Simulation summary

When Ga3ScO6 (space group Cm, no. 8) is calculated with GGA-PBEsol, the density is 5.508 g/cm³, the mean distance to the nearest neighbour is 1.922 Å, the lattice constant a is 11.13 Å, the lattice constant b is 3.050 Å, the lattice constant c is 6.461 Å and the β of the conventional cell is 105.7 °.
We ran GGA-PBE on hexagonal close-packed technetium and found that its density is 11.29 g/cm³, its mean distance to the nearest neighbour is 2.713 Å, its lattice constant a is 2.750 Å, its lattice constant c is 4.400 Å and its shortest distance from Tc to another atom is 2.713 Å. Experimentally, it has a density of 11.5 g/cm³ (at STP) and a = 2.74, c = 4.399 Å (hcp, 293 K).
When fluorite-type chromium(II) hydride is calculated with GGA-PBE (remark: not the ground state), the density is 5.159 g/cm³, the mean distance to the nearest neighbour is 1.781 Å, the lattice constant a is 4.112 Å and the mean distance from the Cr site to its 8 nearest neighbours is 1.781 Å.
We ran GGA-PBE on HfZr3Se8 (space group P1, no. 1) and found that its density is 6.251 g/cm³, its mean distance to the nearest neighbour is 2.667 Å, its lattice constant a is 6.469 Å, its lattice constant b is 6.698 Å, its lattice constant c is 6.735 Å and its mean distance from the Se site to its first shell of neighbours is 2.757 Å.
When As2Sb2SeTe5 (space group R3m, no. 160) is calculated with PBE+D3(BJ), the density is 6.514 g/cm³, the mean distance to the nearest neighbour is 2.909 Å, the lattice constant a is 4.111 Å, the lattice constant c is 58.02 Å and the mean distance from the As site to its 6 nearest neighbours is 2.879 Å.
When SrCo2Ge2 (space group I4/mmm, no. 139) is calculated with GGA-PBEsol, the density is 6.858 g/cm³, the mean distance to the nearest neighbour is 2.493 Å, the lattice constant a is 3.983 Å, the lattice constant c is 10.71 Å and the mean distance from the Co site to its 4 nearest neighbours is 2.321 Å. In the lab, it shows a = 4.071, c = 10.683 Å (powder XRD).
We ran GGA-PBEsol on HfNbCN (space group R3m) and found that its density is 10.97 g/cm³, its mean distance to the nearest neighbour is 2.228 Å, its lattice constant a is 3.164 Å, its lattice constant c is 15.58 Å and its mean distance from the Hf site to its 6 nearest neighbours is 2.248 Å.
When Ba2BiTaO6 (space group Pmm2, no. 25) is calculated with rev-vdW-DF2, the density is 7.152 g/cm³, the mean distance to the nearest neighbour is 2.137 Å, the lattice constant a is 4.074 Å, the lattice constant b is 7.988 Å, the lattice constant c is 5.427 Å and the mean distance from the Ba site to its 6 nearest neighbours is 2.804 Å.